Simulation summary

[PBE0] MgCd4S4Se (Imm2, no. 44): calculated smallest direct gap = 2.923 eV
[DSH] C20H16Br2 (P-1, no. 2), +0.8% equibiaxial strain in (001): calculated smallest direct gap = 5.782 eV
[SCAN] Ga4B3N7 (R3, no. 146): calculated smallest direct gap = 3.942 eV
[MN12-SX] Sb3NbO7 (C2221, no. 20): calculated smallest direct gap = 2.283 eV
[r2SCAN meta-GGA] CaTl2Se2O8 (R-3m, no. 166): calculated smallest direct gap = 4.539 eV
[HSE06+D3] C8H18N2Te4 (C2/m, no. 12): calculated smallest direct gap = 1.817 eV
[HSE06 hybrid DFT] triclinic magnesium pyrovanadate, -1.5% equibiaxial strain in (001): calculated smallest direct gap = 4.693 eV, energy relative to the unstrained cell = 2.438 meV/atom, mean in-plane stress, positive in tension = -2.456 GPa
[HISS] Lu3SbO3 (C2/m, no. 12), at the lattice parameters of Gd3SbO3: calculated smallest direct gap = 1.220 eV
[r²SCAN+rVV10] C7H8O2Te (P-1, no. 2), -0.75% uniaxial strain parallel to [010]: calculated smallest direct gap = 2.167 eV
[DFT-LDA] PbHg3SSe3 (P3m1, no. 156) (remark: doubtful: the gap is so narrow that the bands may be crossed or inverted): calculated smallest direct gap = 0.099 eV
[revPBE0] Al6Se5S (P3m1, no. 156): calculated smallest direct gap = 3.913 eV
[GW (G₀W₀@r²SCAN)] YAuOS (Cmme, no. 67): calculated smallest direct gap = 0.903 eV
[HSE06 hybrid DFT] In4AlP2Sb3 (C2, no. 5), +5.4% [001]/[010] shear strain: calculated smallest direct gap = 0.860 eV, hole mass (harmonic mean over directions) = 0.160 m_e
[DFT (PBEsol)] Ba2Cu2Cd2Te5 (P1, no. 1), at p = 1 GPa: calculated smallest direct gap = 0.926 eV
[MN12-SX] 2H-tungsten telluride: calculated smallest direct gap = 1.347 eV, median energy of the optical transitions = 4.023 eV
[r²SCAN50] Rb2SnSeTe (P21/m, no. 11): calculated smallest direct gap = 3.357 eV, median energy of the optical transitions = 6.273 eV
[HSE12] C7H6ClNO4S (P-1), -0.5% uniaxial strain along [001] (remark: doubtful: the cell may not be fully relaxed): calculated smallest direct gap = 4.014 eV
[HSE06+D3(BJ)] HgB2C8N8 (P-3m1): calculated smallest direct gap = 6.366 eV
[HSE06 hybrid DFT] CaSbO3 (C2/m), on the lattice of SrSbO3: calculated smallest direct gap = 2.947 eV, shear modulus (Hill average) = 48.40 GPa, Young's modulus (Hill average) = 126.9 GPa, Poisson's ratio (Hill average) = 0.311, longitudinal speed of sound in a polycrystal = 6.011 km/s, transverse speed of sound in a polycrystal = 3.150 km/s
[HSE06 hybrid DFT] Cs2Pb2AsP (R3m): calculated smallest direct gap = 0.985 eV, hole mass (harmonic mean over directions) = 0.422 m_e
[DFT (PBEsol)] BeCd4S5 (I-4), +1.5% biaxial strain in the (001) plane: calculated smallest direct gap = 1.435 eV
[GW (G₀W₀@HSE06)] GeCl3 (R-3, no. 148): calculated smallest direct gap = 7.058 eV, median energy of the optical transitions = 12.45 eV
[r2SCAN meta-GGA] C5As4 (R3c, no. 161): calculated smallest direct gap = 2.109 eV
[EV93] CaIn2SiO6 (Cc, no. 9): calculated smallest direct gap = 2.668 eV
[B1WC] LiKSO4 (I-4, no. 82), at the lattice parameters of LiAgSO4: calculated smallest direct gap = 7.767 eV
[PBE0] Zn4SSeTe2 (I-42m, no. 121): calculated smallest direct gap = 2.624 eV, median energy of the optical transitions = 6.598 eV
[SCAN] HZnOF (Pmn21): calculated smallest direct gap = 3.302 eV
[r2SCAN meta-GGA] InGa5BP7 (R3m, no. 160), at the lattice parameters of InGa5BAs7: calculated smallest direct gap = 0.176 eV
[HSE12] scandium dioxide (C2/m, no. 12), +2.4% (001) biaxial strain, out-of-plane dimension fixed: calculated smallest direct gap = 5.875 eV, hole mass (harmonic mean over directions) = 1.929 m_e, energy relative to the unstrained cell = 16.26 meV/atom, mean in-plane stress, positive in tension = 9.799 GPa
[HSE06 hybrid DFT] silicon dioxide (P6322, no. 182), -1% uniaxial strain parallel to [1-100]: calculated smallest direct gap = 7.384 eV, energy relative to the unstrained cell = 0.617 meV/atom, uniaxial stress, positive in tension = -0.786 GPa; vs measured: unstrained SiO2 (P42/mnm): optical gap 8.75 eV (single crystal, 290 K, optical absorption threshold)
[MS2] Ga4TeSeS2, sheet, +1.5% uniaxial strain along a shortest lattice vector: calculated smallest direct gap = 1.860 eV
[DD-r²SCANH] C8H6S2 (P21/c, no. 14), -1.5% uniaxial strain parallel to [001]: calculated smallest direct gap = 4.847 eV